Computed values

compound & symmetry & system & method & remark & result & lab value \\
\hline
Ca$_2$Fe$_2$TaN$_5$ & P2$_1$ & - & DFT-HSE06 & - & ΔH$_f$ -0.82 eV per atom & - \\
MnHfF6 & Fm-3m & - & DFT-r2SCAN & - & magnetic moment 0.00 μ_B/atom & - \\
calcium fluoride & I4$_1$/amd & - & DFT-r2SCAN & - & computed minimum direct band gap 7.64 eV & CaF2 (Fm-3m): smallest direct gap 12.1 eV (far-UV reflectance) \\
Nb2Fe & Imma & double counting: fixed, bands: pbesol, kelvin: 600 & PBEsol+DMFT at 600 K with a fixed double counting & - & smaller of the magnetic-ion shares of the valence and conduction band edge states in DMFT, taken as 0 when no gap exists or a wide band sets it 0.00 % & - \\
InAlNbSe$_5$ & C2 & - & r²SCAN+rVV10 & - & maximum local magnetic moment 0.51 Bohr magnetons; μ_0M_s 0.00 T; unsigned degree of spin polarisation at E$_F$ 0.00 %; energy of the lowest non-ferromagnetic order relative to the ferromagnetic state -9 meV per magnetic atom & - \\
NbRu3SnSb3 & R3 & (21-31) surface & r²SCAN+rVV10 & - & γ$_{surf}$ 1.08 J m-2 & - \\
LuFeSi2 & Cmcm & - & DFT-r2SCAN & - & V/N 16.0 Å³/atom & - \\
Co$_6$BeSi$_{12}$ & Cm & - & DFT-r2SCAN & - & magnetic moment 0.00 μ_B/atom & - \\
NiAu$_4$S$_3$ & P2 & - & r²SCAN+rVV10 & - & magnetic moment 0.00 μ_B/atom & - \\
RhVS$_3$ & Pnma & - & r²SCAN+rVV10 & - & computed E$_{gap}$ 0.35 eV & - \\
Ti10Cr2Mn5C2 & I4/mmm & - & DFT-r2SCAN & - & V/N 13.6 Å³/atom & - \\
CoGaSn$_2$Sb$_3$ & R$\bar{3}$m & - & r²SCAN+rVV10 & - & V/N 27.2 Å³/atom & - \\
MoCo & Cmme & - & DFT-r2SCAN & - & D$_{calc}$ 9.48 g cm⁻³; energy above the convex hull of competing phases 172 meV/atom; atomisation energy per atom 5.01 eV per atom; electronic DOS g(E$_F$) 0.96 per eV per atom & - \\
CsCe(BO3)(CO3) & Cc & - & r²SCAN+rVV10 & - & ΔH$_f$ -2.56 eV per atom & - \\
CrAg & P4/nmm & - & DFT-r2SCAN & - & V/N 15.2 Å³/atom & - \\
ZrSnGe & I4$_1$/amd & - & DFT-r2SCAN & - & D$_{calc}$ 7.59 g cm⁻³; energy above the convex hull of competing phases 99 meV/atom; atomisation energy per atom 4.76 eV per atom; electronic DOS g(E$_F$) 0.25 per eV per atom & - \\
LuScTcAu & P4/nmm & - & DFT-PBEsol & - & magnetic moment 0.00 μ_B/atom & - \\
Mn$_9$Ga$_4$Al$_3$ & P4/mmm & - & DFT-r2SCAN & - & maximum local magnetic moment 3.80 Bohr magnetons; μ_0M_s 0.00 T; unsigned degree of spin polarisation at E$_F$ 0.00 %; energy of the lowest non-ferromagnetic order relative to the ferromagnetic state -63 meV per magnetic atom & - \\
Sr$_3$YCu$_8$O$_{16}$ & P$\bar{4}$ & - & DFT-r2SCAN & - & incompressibility 136 GPa & - \\
Cd$_{17}$Br$_{32}$ & R$\bar{3}$m & - & r²SCAN+rVV10 & - & ΔH$_f$ -0.99 eV per atom & - \\
Gd$_3$YHf$_3$O$_{11}$ & P1 & - & DFT-r2SCAN & - & V/N 14.0 Å³/atom & - \\
Hf$_2$Zr$_2$Mn$_6$InGa & P$\bar{3}$m1 & - & DFT-r2SCAN & - & maximum local magnetic moment 3.50 Bohr magnetons; μ_0M_s 0.00 T; unsigned degree of spin polarisation at E$_F$ 0.00 %; energy of the lowest non-ferromagnetic order relative to the ferromagnetic state -21.7 meV per magnetic atom & - \\
ZrSi$_3$ & I4/mmm & - & DFT-r2SCAN & - & V/N 15.7 Å³/atom & - \\
LiMnP & P4/nmm & - & DFT-r2SCAN & - & V/N 16.4 Å³/atom & - \\
Ni$_3$FeV$_4$Te$_8$ & Pm & - & r²SCAN+rVV10 & the magnetic order is undecided & magnetic moment 0.00 μ_B/atom & - \\
Cs$_2$PbFeI$_5$F & Cm & - & r²SCAN+U & - & D$_{calc}$ 5.01 g cm⁻³ & - \\
MoIrAl$_3$ & P$\bar{3}$m1 & - & DFT-r2SCAN & - & ΔH$_f$ -0.57 eV per atom & - \\
AgZrNS & Pmmn & - & DFT-r2SCAN & - & V/N 16.8 Å³/atom & - \\
Ti$_2$GeO$_5$ & Pca2$_1$ & - & r²SCAN+U & - & V/N 11.8 Å³/atom & - \\
manganese orthogermanate & I$\bar{4}$2d & - & DFT-r2SCAN & - & max. AM spin splitting 0.14 eV; mean altermagnetic band splitting 0.023 eV; E(lowest non-altermagnetic order) − E(lowest altermagnetic order) 18.1 meV per magnetic atom & - \\
Cs$_5$KCd$_2$O$_4$(NO$_3$)$_2$ & P$\bar{1}$ & - & DFT-r2SCAN & - & ΔH$_f$ -1.13 eV per atom & - \\
Ag$_2$TaNbTe$_5$ & Cmc2$_1$ & - & r²SCAN+rVV10 & - & V/N 24.4 Å³/atom & - \\